TPSSh run on BaHfV2O8 (P-3m1), +2% biaxial strain in the (10-10) plane, other dimensions held finished: theoretical bandgap energy = 4.07 eV
PBEsol run on AsGeRu2Sr (I4mm, tetragonal) finished: ΔH_f = -0.60 eV atom⁻¹
BEEF-vdW run on B4Co2LaRu2Y (C222, orthorhombic) finished: density of states within about 0.2 eV of the Fermi energy = 0.301 states/eV per atom
PBEsol run on Bi2O6Sr (P-31m, trigonal) finished: mean atomic volume = 16.0 Å3/atom [observed: volume 15.77 Å³/atom (diffraction)]
PBEsol run on CdMgTe4Zn2 (P-42m, tetragonal) finished: hole effective mass m_h* harmonically averaged over directions = 0.232 m_e, Voigt–Reuss–Hill shear modulus = 17.08 GPa, polycrystalline Young's modulus (Hill) = 45.35 GPa, elastic constant C11 = 57.03 GPa, elastic constant C12 = 36.16 GPa
HSE06 run on CdHg2S5SeZn3 (Cm, monoclinic) finished: cell parameter a = 17.72 Å, cell length b = 4.011 Å, unit cell dimension c = 8.047 Å, crystal density = 5.660 g/cm³, mean nearest-neighbour distance = 2.434 Å, conventional-cell β = 103.2 degrees
PBEsol run on Hg4S2SnTe3 (Cm, monoclinic) (remark: without LO-TO splitting) finished: highest Γ-point phonon frequency = 292 cm⁻¹
HSE06 run on Ge2NiRuSr (I-4m2, tetragonal) finished: mean atomic volume = 18.4 Å3/atom
PBEsol run on Lu2NiSi2Zn (Pmm2, orthorhombic) (remark: doubtful: it relaxed to a cell whose proportions differ from the given one's by over 8%) finished: mean atomic volume = 16.9 Å3/atom
SOGGA11 run on ScBiSe (I4/mmm) finished: elastic constant C44 = 14.07 GPa, Poisson's ratio (Voigt–Reuss–Hill average) = 0.326, longitudinal wave velocity of the polycrystalline aggregate = 3.727 km s⁻¹, transverse sound velocity v_t of the polycrystalline aggregate = 1.894 km s⁻¹, elastic-constant Debye temperature T_D = 216.8 K
PBEsol run on AlLaLi2O4 (I-42m, tetragonal) finished: static ε_r = 14.3
rigid-ion Morse (force field) run on rutile GeO2 (P42/mnm, tetragonal), -1% [001] uniaxial strain finished: mean atomic volume = 9.4 Å3/atom [observed: unstrained GeO2 (P42/mnm): volume 9.26 Å³/atom (diffraction)]
PBEsol run on rock-salt BaTe (Fm-3m, cubic), under biaxial strain of -1.5% in the (001) plane finished: lowest ω_opt(Γ) (< 0 if imaginary) = 90.39 cm⁻¹, Tr(κ_L)/3 at room temperature = 9.102 W/(m K), lattice contribution to the thermal conductivity normal to the c axis at room temperature = 9.930 W/(m K), c-axis lattice thermal conductivity at room temperature = 7.446 W/(m K), average lattice thermal conductivity of the isotopically pure crystal at room temperature = 9.338 W/(m K)
rSCAN run on CuGa2Pd (Fm-3m, cubic) finished: density of states within about 0.2 eV of the Fermi energy = 0.201 states/eV per atom, Fermi velocity averaged over the Fermi surface = 12.37 10⁵ m/s
rVV10 run on Ti2SnS3Se3 (P3m1) finished: elastic constant C33 = 39.25 GPa, elastic constant C44 = 10.54 GPa, Poisson's ratio (Voigt–Reuss–Hill average) = 0.258
PBEsol run on NaMgAs (P-6m2) finished: ΔH_f = -0.41 eV atom⁻¹